Computed values

monoclinic Al6Ga2P7N [Cm, no. 8], sheared by +1.5% between the [001] and [010] axes / PBE+D3 (remark: doubtful: it includes the strain energy of another functional's geometry) / energy difference ΔE with respect to the unstrained lattice 0.554 meV atom⁻¹
trigonal Ga5AlN5P [P3m1, no. 156], sheared by +0.75% between the [1-100] and [11-20] axes / DFT-PBEsol / DOS within ~0.4 eV of E_F 0.051 states/eV per atom / energy difference ΔE with respect to the unstrained lattice 0.205 meV atom⁻¹ / shear stress σ_s 0.687 GPa
In4Se3S, sheet, +2.4% biaxial strain in its plane / SCAN (remark: doubtful) / ionization potential 6.10 eV
BiInSe3, sheet / DFT-PBEsol (remark: without LO-TO splitting) / highest-frequency Γ mode without LO–TO splitting 196 1/cm
tetragonal LaYPt4Ga4 [P4mm, no. 99] / DFT-PBE / computed VBM–CBM gap 0.00 eV
trigonal Hf2ZrMoN4 [P3m1, no. 156] / PET-OMAD-S (machine-learned potential) / C44 127.7 GPa / Voigt-Reuss-Hill Poisson ratio ν_VRH 0.285 / longitudinal wave speed c_L in a polycrystal 6.246 km s⁻¹ / transverse acoustic velocity v_T in polycrystalline form 3.425 km s⁻¹ / Debye temperature from elastic constants 505.6 K
Al7InN4P4 [Cm], +1% biaxial strain in the (010) plane / PET-MAD-S 1.6 (machine-learned potential) / volume 15.5 Å³/atom
orthorhombic VGeO4 [Cmmm, no. 65] / revPBE / net magnetization 0.17 Bohr magnetons per atom
orthorhombic ordered Mg0.5Zn0.5O [Pmn2_1, no. 31], ε_[010] = +2%, uniaxial / PBE+D3(BJ) (remark: doubtful) / m_h* (harmonic average over directions) 0.953 m_0
AgCu2Au [P3m1], -2.4% biaxial strain in the (10-10) plane / revPBE (remark: doubtful) / energy difference ΔE with respect to the unstrained lattice 8.439 meV atom⁻¹
Cs2Pb2Cl3Br3 [P-4m2] / PET-OMAD-S (machine-learned potential) / volume 38.1 Å³/atom
rhombohedral InAlNSb [R3m, no. 160], +2% biaxial strain in (0001), no Poisson relaxation / DFT (LDA) / average nearest-neighbor distance 2.160 Å / shortest center-to-vertex distance in the N coordination polyhedron 1.855 Å / maximum first-shell N–neighbour separation r_max 1.855 Å
Bi2S3, two-dimensional structure, +2% in-plane biaxial strain / GLLB-SC / electron effective mass 0.19 m_0
m-ZrO2 / DFT-PBE / shortest Zr–X distance (X any atom) 2.058 Å
trigonal MgSnN2 [P3m1, no. 156] / PET-OMat-S+D3(BJ) (machine-learned potential) / ΔH_f -0.41 eV atom⁻¹
Ag5CuSn2 [Pmm2], -0.75% uniaxial strain along [100] / DFT-PBEsol / DOS within ~0.2 eV of E_F 0.276 states/eV per atom / energy difference ΔE with respect to the unstrained lattice 0.415 meV atom⁻¹ / uniaxial stress (tension positive) -0.787 GPa
cubic Ga4P3N [P-43m, no. 215] / DFT (LDA) / volume 17.3 Å³/atom
monoclinic Y6ScGaN8 [P2/m, no. 10], +2.4% biaxial strain in (001), no Poisson relaxation / DFT-PBEsol / average nearest-neighbor distance 2.374 Å / shortest center-to-vertex distance in the N coordination polyhedron 2.289 Å / maximum first-shell N–neighbour separation r_max 2.484 Å
orthorhombic MgSn2ZnO4 [Pmmm, no. 47] / DFT-PBE / ΔH_f -1.22 eV atom⁻¹
Ba3SrNi4F16 [Cm] / PBE+U / maximum local spin moment 1.840 μ_B
LiNbO3-type MgSiO3 / DFT-PBEsol / volume 8.4 Å³/atom; vs measured: MgSiO3 (Pbca): volume = 10.42 Å³/atom (diffraction)
cubic SrCaTi2O6 [Fm-3m, no. 225] / DFT-HSE06 / computed E_g (direct) 3.372 eV
orthorhombic Ca2ScTaO6 [Pmm2, no. 25] / DFT-PBE / volume 13.5 Å³/atom
tetragonal LaLuAl2O6 [I-42m, no. 121] / DFT-PBE / ΔH_f -3.21 eV atom⁻¹
orthorhombic PbHfO3 [Pbam, no. 55], ε_[010] = +1%, uniaxial / DFT-PBE / computed E_g (direct) 2.687 eV; vs measured: unstrained PbHfO3 (perovskite, Pbam): band gap = 3.4 eV (optical measurement)
HfZr2TiN4 [C2/m] / SCAN / DOS within ~0.2 eV of E_F 0.364 states/eV per atom
tetragonal Pb2HfTiO6 [P4/mmm, no. 123] / SevenNet-0 (machine-learned potential) (remark: without LO-TO splitting) / highest-frequency Γ mode without LO–TO splitting 715 1/cm
monoclinic ScGa2BN4 [Pm, no. 6] / DFT (LDA) (remark: doubtful: it includes the strain energy of another functional's geometry) / ΔH_f -0.98 eV atom⁻¹
cubic Ag2CdPb [Fm-3m, no. 225] / PET-OMat-S (machine-learned potential) / C11 54.26 GPa / C12 55.36 GPa / C44 9.99 GPa
orthorhombic TaPtSi2 [Pmn2_1, no. 31] / PET-MAD-S 1.6 (machine-learned potential) / Hill shear modulus 42.66 GPa / VRH Young's modulus 117.6 GPa
trigonal Cs2TiF6 [P-3m1, no. 164], constrained to the Tl2TiF6 lattice / HSEsol / computed VBM–CBM gap 6.95 eV
monoclinic MoReTe4 [Cm, no. 8] / optB88-vdW (remark: doubtful: it relaxed to a cell whose proportions differ from the given one's by over 8%) / ΔH_f 0.02 eV atom⁻¹